First-principles data

Crystal; Space group; Case; Theory; Remark; Result; measured
BiSc3Se2Te4; -; free-standing 2D crystal; GGA-PBE; doubtful; electron affinity 4.97 eV; -
InGaAl2Sb4; Cm; -; GGA-PBE; -; atomic volume 31.6 Å3/atom; -
MgAl2HfO6; P4/mmm; -; r²SCAN; doubtful; electron band mass 0.70 m_e; -
monoclinic Hg6S2SeTe3; Cm, #8; -; SevenNet-0 (machine-learned potential); -; softest optical mode frequency at q = 0 (negative if unstable) 14.96 cm-1; -
orthorhombic LaAlO3; Imma, #74; biaxial ε_∥ = -2%, (001) plane; PET-OMat-S (machine-learned potential); -; atomic volume 10.8 Å3/atom; unstrained LaAlO3 (Pm-3m): volume = 11.08 Å³/atom (diffraction)
monoclinic LaAlNb2O8; C2, #5; -; MACE-MPA-0+D3(BJ) (machine-learned potential); -; B_0 95 GPa; -
tetragonal NdFe4P4; I4/m, #87; -; GGA-PBE; -; E_f -0.65 eV/atom; -
Li4CaCdSn2; R-3m; -; GGA-PBE; -; density of states within about 0.2 eV of the Fermi energy 0.273 states/eV per atom; -
Sn2SbPCl2; -; free-standing 2D crystal, fixed Sn2AsPCl2 cell; GGA-PBEsol; doubtful; electron band mass 0.32 m_e; -
α-Sn; Fd-3m, #227; -; AM05; -; "polycrystalline Poisson's ratio ν (Hill average) 0.262; Vickers hardness H_V from an empirical formula 3.448 GPa; longitudinal wave speed c_L in a polycrystal 3.577 km/s; transverse acoustic velocity v_T in polycrystalline form 2.030 km/s; Debye temperature Θ_D from the average sound velocity 204.3 K"; "Debye temperature = 210 K (gray); Sn (I41/amd): Vickers hardness = 5 kgf/mm² (typical value), transverse speed of sound = 1.67 km/s (293 K, isotropic solid); Sn (phase not stated): longitudinal speed of sound = 3.32 km/s (bulk (plate) velocity); Sn (tetragonal, I41/amd): Poisson's ratio = 0.33 (298 K)"
monoclinic HfNbV2S8; P2/m, #10; -; DFT-LDA; -; "ρ_calc 5.000 g/cm^3; average nearest-neighbor distance 2.333 Å; a-axis lattice constant 6.067 Å; lattice constant b 3.259 Å; lattice constant c 10.58 Å; ∠(a, c) of the conventional cell 90.06 deg"; -
orthorhombic HfZr2TiN4; Pmm2, #25; biaxial ε_∥ = +2%, (001) plane; GGA-PBEsol; -; atomic volume 11.4 Å3/atom; -